When orthorhombic Hf3Zr3Al2N2 (Amm2, orthorhombic) (under biaxial strain of +2.4% in the (100) plane) is calculated with PBE, the DOS within ~0.2 eV of EF is 0.522 states/eV per atom.

When rhombohedral NiRu (R-3m, rhombohedral) is calculated with PBEsol, the DOS within ~0.2 eV of EF is 1.353 states/eV per atom and the average Fermi velocity is 3.619 10⁵ m/s.

We ran optB86b-vdW on hexagonal Cd2SeTe (P-6m2, hexagonal) (under 6 GPa) and found that its DOS within ~0.2 eV of EF is 0.168 states/eV per atom and its average Fermi velocity is 4.446 10⁵ m/s.

We ran PBEsol on hexagonal TaC (tantalum carbide) (P63/mmc, hexagonal) and found that its DOS within ~0.2 eV of EF is 0.436 states/eV per atom and its relative energy (rocksalt phase = 0) is 232.2 meV atom⁻¹.

When orthorhombic Cd5Al3 (Amm2, orthorhombic) is calculated with LDA, the DOS within ~0.2 eV of EF is 0.365 states/eV per atom.

We ran revTPSS on trigonal NiCo2SiGe (P3m1, trigonal) and found that its DOS within ~0.2 eV of EF is 0.762 states/eV per atom.

We ran WC on hexagonal TaNbN2 (P-6m2, hexagonal) (under biaxial strain of +3.6% in the (10-10) plane) and found that its DOS within ~0.2 eV of EF is 0.177 states/eV per atom and its average Fermi velocity is 4.183 10⁵ m/s.

We ran revTPSS on tetragonal VMoSe5 (I4mm, tetragonal) and found that its DOS within ~0.2 eV of EF is 0.654 states/eV per atom.

When InGaAsSb (R3m) (-1.5% biaxial strain in the (0001) plane) is calculated with LDA, the DOS within ~0.2 eV of EF is 0.125 states/eV per atom, the total energy per atom referenced to zero strain is 4.210 meV atom⁻¹ and the mean in-plane normal stress in the tension-positive convention is -1.581 GPa.

When tetragonal CoNiRhAl (I-4m2, tetragonal) is calculated with PW91, the DOS within ~0.2 eV of EF is 1.007 states/eV per atom, the average Fermi velocity is 2.585 10⁵ m/s, the spin polarization around the Fermi energy is -45.47 % and the largest single-site spin moment (m_max) is 1.246 Bohr magnetons.

When hexagonal WMoCo6 (P-6m2, hexagonal) is calculated with PBEsol, the DOS within ~0.2 eV of EF is 1.034 states/eV per atom, the spin polarization around the Fermi energy is 1.03 % and the largest single-site spin moment (m_max) is 0.105 Bohr magnetons.

We ran PBE on monoclinic Nb2CoAlS2 (Pm, monoclinic) and found that its DOS within ~0.2 eV of EF is 0.387 states/eV per atom.

We ran r2SCAN on rhombohedral SrHgF3 (R3c, rhombohedral) and found that its DOS within ~0.2 eV of EF is 0.371 states/eV per atom.

When orthorhombic HfTiMo2Si4 (Pmm2, orthorhombic) is calculated with r2SCAN+rVV10, the DOS within ~0.2 eV of EF is 0.476 states/eV per atom.

We ran optB86b-vdW on hexagonal TaN (tantalum nitride) (P63/mmc, hexagonal) (at the lattice parameters of MoN) and found that its DOS within ~0.2 eV of EF is 0.265 states/eV per atom and its average Fermi velocity is 4.912 10⁵ m/s.

When orthorhombic LiPtCu (Imma, orthorhombic) is calculated with LAK, the DOS within ~0.2 eV of EF is 0.343 states/eV per atom.

We ran PBE on NiSi2 (Fm-3m) (+1.2% biaxial strain in the (001) plane) and found that its DOS within ~0.2 eV of EF is 0.306 states/eV per atom, its average Fermi velocity is 6.810 10⁵ m/s, its total energy per atom referenced to zero strain is 1.467 meV atom⁻¹ and its mean in-plane normal stress in the tension-positive convention is 1.579 GPa.

When rhombohedral Cu2PBr (R3m, rhombohedral) is calculated with MS2, the DOS within ~0.2 eV of EF is 0.464 states/eV per atom and the average Fermi velocity is 4.478 10⁵ m/s.

We ran SCAN on orthorhombic TiPtSiGe (Pmn21, orthorhombic) (+3% uniaxial deformation along [100]) (remark: doubtful: the average over energy may be far from the value at the Fermi level itself, and can even change the other way) and found that its DOS within ~0.2 eV of EF is 0.331 states/eV per atom.

When tetragonal InBSb2 (P-4m2, tetragonal) is calculated with r2SCAN+D3(BJ), the DOS within ~0.2 eV of EF is 0.070 states/eV per atom.

We ran PBE on hexagonal BaPtAl (P-6m2, hexagonal) and found that its DOS within ~0.2 eV of EF is 0.893 states/eV per atom.

When MoSi2-type Hf2Cu (I4/mmm) is calculated with RPBE, the DOS within ~0.2 eV of EF is 0.492 states/eV per atom and the average Fermi velocity is 4.025 10⁵ m/s.

When HfVTi2Si4 (Pmm2) is calculated with r2SCAN, the DOS within ~0.2 eV of EF is 0.473 states/eV per atom.

We ran LAK on tetragonal Ta2Mo2TiC5 (I4/mmm, tetragonal) and found that its DOS within ~0.2 eV of EF is 0.398 states/eV per atom.

When CuSbTe2 (R3m) (at 6 GPa) is calculated with WC, the DOS within ~0.2 eV of EF is 0.539 states/eV per atom and the average Fermi velocity is 6.900 10⁵ m/s.

When Ir (iridium) is calculated with PBE, the DOS within ~0.2 eV of EF is 0.951 states/eV per atom, the average Fermi velocity is 7.723 10⁵ m/s, the Voigt–Reuss–Hill shear modulus is 208.4 GPa, the Hill Young's modulus EH is 519.3 GPa, the elastic modulus C11 is 546.1 GPa and the elastic modulus C12 is 238.0 GPa. Experiment gives it a shear modulus of 210 GPa (fcc, 298 K, annealed), a Young's modulus of 520 GPa (polycrystal, annealed), a C11 of 580 GPa (fcc, 298 K) and a C12 of 252 GPa (0 K).

When a 2D sheet of NbS2 (niobium disulfide) is calculated with PBE, the DOS within ~0.2 eV of EF is 0.617 states/eV per atom.

When rhombohedral Sb (R-3m) (-1% biaxial strain in the (0001) plane) is calculated with RPBE (remark: doubtful: the k-mesh, or the interpolation on it, may be too coarse), the DOS within ~0.2 eV of EF is 0.090 states/eV per atom.

When Mn3Fe3Ge2 (P-6m2) is calculated with PBEsol, the DOS within ~0.2 eV of EF is 0.872 states/eV per atom, the spin polarization around the Fermi energy is 13.37 % and the largest single-site spin moment (m_max) is 1.735 Bohr magnetons.

When monoclinic ZrTiSi2 (P21/m, monoclinic) (+1% biaxial (010) strain at constant perpendicular cell length) is calculated with PBE, the DOS within ~0.2 eV of EF is 0.327 states/eV per atom, the total energy per atom referenced to zero strain is 3.198 meV atom⁻¹ and the mean in-plane normal stress in the tension-positive convention is 3.171 GPa.

When Li2PdAu (Fm-3m) is calculated with r2SCAN, the DOS within ~0.2 eV of EF is 0.224 states/eV per atom and the average Fermi velocity is 10.61 10⁵ m/s.

When rhombohedral Mn2Ir4HgGe (R-3m, rhombohedral) is calculated with PBE, the DOS within ~0.2 eV of EF is 0.598 states/eV per atom, the spin polarization around the Fermi energy is 86.78 % and the largest single-site spin moment (m_max) is 3.461 Bohr magnetons.